fluorite-type PtAl2 (Fm-3m), +2% uniaxial strain along [111]
functional: DFT (PBEsol)
mean atomic volume: 17.2 A^3/atom
lab value: unstrained PtAl2 (Fm-3m): volume = 17.20 Å³/atom (diffraction)